DFT results

DFT-LDA run on LaAgZnSb₂ [P3m1] finished: formation energy from the elements = -0.50 eV/atom
DFT-LDA run on La₃Au₃SbP₂H₃ [R3] (remark: doubtful: the gap is so narrow that the bands may be inverted) finished: average electron effective mass = 0.12 mₑ
HSE12 run on Pt₅Au [P4/mmm], under biaxial strain of -1.2% in the (001) plane finished: density of states N(E) averaged over approximately EF ± 0.2 eV = 0.895 states/eV per atom, average in-plane stress (σxx + σyy)/2 (tensile > 0) = -0.618 GPa
GGA-PBEsol run on MgB₂GeN₄ [I4̄2m], uniaxial strain ε = +1.2% along [100] finished: total energy per atom referenced to zero strain = 0.922 meV per atom, uniaxial stress (+ tensile, − compressive) = 2.949 GPa
r2SCAN meta-GGA run on CoNi₂Cu [P4/mmm] finished: formation energy from the elements = 0.01 eV/atom
OFR2 run on Y₂RuMg [P4/mmm] finished: formation energy from the elements = -0.27 eV/atom
r2SCAN meta-GGA run on ordered Ba₀.₇₅Ca₀.₂₅Te [Cmmm] finished: reciprocal of the direction-averaged inverse hole effective mass = 0.405 mₑ
HSE06 hybrid DFT run on Tl₂SBr₅Cl [I4mm] finished: density = 5.235 g/cc, average nearest-neighbor distance = 2.693 Å, a = 7.351 Å, unit-cell parameter c = 10.28 Å, mean nearest-neighbour (NN) separation for chlorine = 2.305 Å, mean nearest-neighbour (NN) separation for bromine = 2.476 Å
MACE-MPA-0 (machine-learned potential) run on Ni₃Au₃Ag₂ [Fmm2] finished: shear modulus (VRH average) = 34.85 GPa, E_Hill = 95.77 GPa, maximum phonon frequency at Γ (simulation cell) = 194.1 cm-1, energy relative to the composition-weighted average of Au₃Ag and Ni₃Ag in their Pmm2 forms = 60.16 meV per atom, ν_VRH = 0.374, longitudinal wave velocity of the polycrystalline aggregate = 3.621 km s⁻¹
PBEsol+DMFT run on Sr2CoAuC [P4/mmm] finished: max. long-lived d moment (PM state) = 1.169 μB, max. d-shell μ_inst = 1.697 μB, quasiparticle mass enhancement factor m*/mb = 4.731
r2SCAN+D3(BJ)-ATM run on YScCu₂O₂Te₂ [P4mm] finished: average electron effective mass = 1.16 mₑ
PET-OMAD-S (machine-learned potential) run on TiRuAl5 [P4/mmm] (remark: without LO-TO splitting) finished: highest optical phonon frequency at Γ = 370 cm-1
r2SCAN meta-GGA run on Li₂SiSe₃ [Imm2] finished: reciprocal of the direction-averaged inverse hole effective mass = 0.875 mₑ
r2SCAN meta-GGA run on Mg2InSbN4 [Pmn21] finished: static relative permittivity = 9.5
r2SCAN meta-GGA run on PbBi₂SnO₆ [R3] (remark: without LO-TO splitting) finished: highest optical phonon frequency at Γ = 574 cm-1
HSE06 hybrid DFT run on InAl2NP2 [P3m1], at 16 GPa finished: theoretical smallest valence-to-conduction band gap at the same k-point = 1.231 eV
GGA-PBEsol run on Rb₂ZrBr₆ [I4/m] finished: a = 7.460 Å, unit-cell parameter c = 10.80 Å, density = 4.098 g/cc, average nearest-neighbor distance = 2.827 Å
PET-OMAD-S (machine-learned potential) run on MgCdZn₂S₄ [P4̄2m], under biaxial strain of +1% in the (001) plane (remark: without LO-TO splitting) finished: highest optical phonon frequency at Γ = 349 cm-1
MACE-MPA-0 (machine-learned potential) run on Mg₂ZrIn₅ [C222] (remark: doubtful: the cell and its end members may not have kept one structure) finished: energy relative to the composition-weighted average of MgZr₃ and MgIn₃ in their I4/mmm forms = -60.42 meV per atom
PET-MAD-S 1.6+D3(BJ) (machine-learned potential) run on SiP [C2/m] (remark: without LO-TO splitting) finished: highest optical phonon frequency at Γ = 526 cm-1; vs expt.: SiP (Cmc21): highest zone-centre phonon = 554 cm⁻¹ (polarised Raman)
HSE06 hybrid DFT run on NiO [R3̄m], uniaxial strain ε = -1% along [11̄00] finished: net magnetic moment μ = 0.00 μB/atom
GGA-PBEsol run on YPd₆Ga [P4/mmm] finished: electrical resistivity at 300 K = 25.8 μΩ-cm
HSE06 hybrid DFT run on CdSe [R3m] finished: theoretical smallest valence-to-conduction band gap at the same k-point = 1.527 eV; vs expt.: CdSe (α, P63mc): band gap = 1.74 eV (298 K)
r2SCAN meta-GGA run on RuCu₄ [R3̄m] finished: formation energy from the elements = 0.14 eV/atom